Simulation summary

compound; space group; functional; result; measured
In4P3N; P-43m; DFT-PBE; "isotropic shear modulus μ (Hill approximation) 32.53 GPa; E_Hill 84.35 GPa; energy of mixing ΔE_mix (reference states: InP and InN, both in space group F-43m) 94.59 meV/atom; νH 0.296; empirically estimated Vickers hardness 4.912 GPa; speed of sound (longitudinal, polycrystalline) 4.743 km/s"; -
monoclinic Ga3In2AlP6; Cm; PET-MAD-S 1.6 (machine-learned potential); "isotropic shear modulus μ (Hill approximation) 41.51 GPa; E_Hill 104.8 GPa; highest Γ-point phonon frequency of the simulation cell 417.4 cm^-1; energy of mixing ΔE_mix (reference states: InGaP2 and AlGaP2, both in space group Cm) 11.48 meV/atom"; -
rhombohedral SnZr3O8; R-3; PET-OMAD-S (machine-learned potential); "isotropic shear modulus μ (Hill approximation) 87.78 GPa; E_Hill 231.9 GPa; νH 0.321; speed of sound (longitudinal, polycrystalline) 7.269 km/s; transverse sound velocity vt of the polycrystalline aggregate 3.735 km/s; θD from the mean sound velocity 552.6 K"; -
AlInB2O6; R-3; MACE-MPA-0 (machine-learned potential); "isotropic shear modulus μ (Hill approximation) 98.88 GPa; E_Hill 251.2 GPa; highest Γ-point phonon frequency of the simulation cell 1196 cm^-1; energy of mixing ΔE_mix (reference states: InBO3 and AlBO3, both in space group R-3c) -7.723 meV/atom; νH 0.270; speed of sound (longitudinal, polycrystalline) 8.287 km/s"; -
monoclinic PbGeSi4C4Sn2; Cm; PET-OMAD-S (machine-learned potential); "isotropic shear modulus μ (Hill approximation) 29.27 GPa; E_Hill 74.97 GPa; highest Γ-point phonon frequency of the simulation cell 821.2 cm^-1; νH 0.281; speed of sound (longitudinal, polycrystalline) 4.162 km/s; transverse sound velocity vt of the polycrystalline aggregate 2.299 km/s"; -
cubic SnSi3C4; P-43m; PET-MAD-S 1.6 (machine-learned potential); "isotropic shear modulus μ (Hill approximation) 156.0 GPa; E_Hill 367.9 GPa; highest Γ-point phonon frequency of the simulation cell 828.9 cm^-1; energy of mixing ΔE_mix (reference states: SnC and SiC, both in space group F-43m) 108.1 meV/atom; νH 0.179; empirically estimated Vickers hardness 23.55 GPa"; -
SnGeSi2O8; P1; SevenNet-l3i5 (machine-learned potential); "isotropic shear modulus μ (Hill approximation) 13.17 GPa; E_Hill 33.45 GPa; highest Γ-point phonon frequency of the simulation cell 1092 cm^-1; energy of mixing ΔE_mix (reference states: GeSiO4 and SnSiO4, both in space group Cc) -2.075 meV/atom; νH 0.270; speed of sound (longitudinal, polycrystalline) 4.070 km/s"; -
triclinic SnZn4GeSi2N8; P1; PET-MAD-S 1.6 (machine-learned potential); "isotropic shear modulus μ (Hill approximation) 100.8 GPa; E_Hill 254.9 GPa; highest Γ-point phonon frequency of the simulation cell 852.2 cm^-1; energy of mixing ΔE_mix (reference states: Zn2GeSiN4 and Zn2SnSiN4, both in space group Pc) 1.484 meV/atom"; -
tetragonal TcReAg2O8; I-4; PW91; "isotropic shear modulus μ (Hill approximation) 12.52 GPa; highest Γ-point phonon frequency of the simulation cell 929.7 cm^-1"; -
monoclinic Al5In2AsSb3P3; Cm; PET-MAD-S 1.6 (machine-learned potential); "isotropic shear modulus μ (Hill approximation) 32.65 GPa; E_Hill 82.97 GPa; highest Γ-point phonon frequency of the simulation cell 405.8 cm^-1; energy of mixing ΔE_mix (reference states: In2Al5AsSb6 and In2Al5AsP6, both in space group P1) 40.49 meV/atom; νH 0.271; empirically estimated Vickers hardness 4.931 GPa"; -
D019 SnMg3; -; PET-OMat-S (machine-learned potential); "isotropic shear modulus μ (Hill approximation) 14.18 GPa; E_Hill 38.19 GPa; C11 64.14 GPa; C12 34.55 GPa; C13 27.63 GPa; C33 66.38 GPa"; -
diamond cubic Sn; -; PET-OMat-S (machine-learned potential); "isotropic shear modulus μ (Hill approximation) 17.57 GPa; E_Hill 44.93 GPa; C11 48.68 GPa; C12 26.43 GPa; C44 23.87 GPa; νH 0.279"; "C11 69 GPa (cubic, single crystal), C12 29.3 GPa (gray tin), C44 36.2 GPa (semiconducting form); Sn (beta (white tin), I41/amd): Poisson's ratio 0.33; Sn (body-centred tetragonal, I41/amd): shear modulus 19 GPa; Sn (β (tetragonal), I41/amd): Young's modulus 44 GPa"
rock-salt SnTe; Fm-3m; DFT-PBE; "isotropic shear modulus μ (Hill approximation) 27.64 GPa; E_Hill 67.64 GPa; C11 115.1 GPa; C12 3.62 GPa; C44 16.56 GPa; νH 0.224"; shear modulus 20.8 GPa (isotropic average of measured elastic constants), Young's modulus 51.2 GPa (ultrasonic pulse echo), C11 112.5 GPa (298 K), C12 2.1 GPa (cubic, 293 K), C44 11.72 GPa (298 K), Poisson's ratio 0.267 (isotropic average of measured elastic constants)
zinc-blende ZnO; -; DFT-PBE; "isotropic shear modulus μ (Hill approximation) 39.87 GPa; E_Hill 108.6 GPa; C11 157.1 GPa; C12 117.7 GPa; C44 63.68 GPa; νH 0.362"; "ZnO (wurtzite, P63mc): Young's modulus 126 GPa (single crystal, average computed from measured stiffnesses), Poisson's ratio 0.356 (Voigt average from measured single-crystal stiffnesses); ZnO (zincite, P63mc): shear modulus 44.2 GPa (polycrystal, 298 K, 99% dense, ultrasonic interferometry)"
tetragonal V2EuLaO8; I-4m2; PET-OMat-S (machine-learned potential); "isotropic shear modulus μ (Hill approximation) 37.25 GPa; E_Hill 99.02 GPa; C11 170.7 GPa; C12 29.56 GPa; C13 61.65 GPa; C33 250.8 GPa"; -
AlSb; -; DFT-r2SCAN; "isotropic shear modulus μ (Hill approximation) 32.66 GPa; E_Hill 82.05 GPa; C11 86.55 GPa; C12 40.78 GPa; C44 41.46 GPa; νH 0.256"; shear modulus 31.9 GPa, Young's modulus 79.4 GPa (zincblende, isotropic polycrystal average), C11 89.4 GPa (300 K), C12 43 GPa, C44 41.5 GPa (300 K), Poisson's ratio 0.33 (zincblende)